{"compound": "VSSe", "space_group": "P3m1", "system": "+0.8% biaxial strain in the (0001) plane", "method": "PBE+D3(BJ)", "lattice constant a [Å]": 3.248, "lattice constant c [Å]": 17.27, "density [g/cm³]": 5.114, "mean distance to the nearest neighbour [Å]": 2.400, "shortest distance from S to its first shell of neighbours [Å]": 2.334, "longest distance from S to its first shell of neighbours [Å]": 2.357}
{"compound": "ordered WS₀.₅Se₁.₅", "space_group": "#156", "system": "-1.5% uniaxial strain along [1-100]", "method": "LDA", "volume [Å³ per atom]": 18.7}
{"compound": "HfZrN2F2", "space_group": "P-4m2", "method": "GGA-PBEsol", "volume [Å³ per atom]": 11.2}
{"compound": "BiSbN₂F₂", "system": "two-dimensional crystal", "method": "GGA-PBEsol", "electron affinity [eV]": 4.53}
{"compound": "Fe₂CoNi", "space_group": "#123", "method": "r²SCAN", "density of states within about 0.4 eV of the Fermi level [states/eV per atom]": 0.751, "spin polarisation near the Fermi level [%]": -63.62, "largest spin moment on one atom [μB]": 2.867}
{"compound": "W2Sn2STe7", "system": "sheet", "method": "rev-vdW-DF2", "mean distance to the nearest neighbour [Å]": 2.684, "height between the outermost atoms [Å]": 9.805, "lattice constant a [Å]": 3.643, "lattice constant b [Å]": 7.433, "mean distance from the Sn site to its first shell of neighbours [Å]": 3.092}
{"compound": "WS₂", "space_group": "#194", "system": "+2.4% biaxial strain in the (0001) plane", "measured": "unstrained WS2 (P63/mmc): band gap = 1.38 eV", "method": "GW (G0W0@PBE)", "calculated band gap [eV]": 1.24}
{"compound": "Cr₄CN₃", "space_group": "#221", "system": "at 7.5 GPa", "method": "GGA-PBEsol", "volume [Å³ per atom]": 8.1}
{"compound": "In₂Ga₂Sb₃P", "space_group": "#160", "method": "PET-OMat-S (machine-learned potential)", "volume [Å³ per atom]": 31.0}
{"compound": "MgCd₂S₂Se", "space_group": "#156", "method": "GGA-PBE", "density [g/cm³]": 4.135, "mean distance to the nearest neighbour [Å]": 2.550, "lattice constant a [Å]": 4.205, "lattice constant c [Å]": 20.57, "mean distance from the Cd site to its 4 nearest neighbours [Å]": 2.590}
{"compound": "PtPd₂CoSi₄", "space_group": "#6", "method": "SevenNet-l3i5 (machine-learned potential)", "remark": "without LO-TO splitting", "highest zone-center phonon frequency [cm⁻¹]": 392}
{"compound": "ordered GaTe₀.₅Se₀.₅", "space_group": "#156", "system": "+0.8% biaxial strain in the (0001) plane", "measured": "GaTe0.5Se0.5 (alloy, monoclinic, C2/m): band gap = 1.8 eV (nanostructure, photoluminescence)", "method": "r²SCAN+D3(BJ)", "calculated band gap [eV]": 0.56}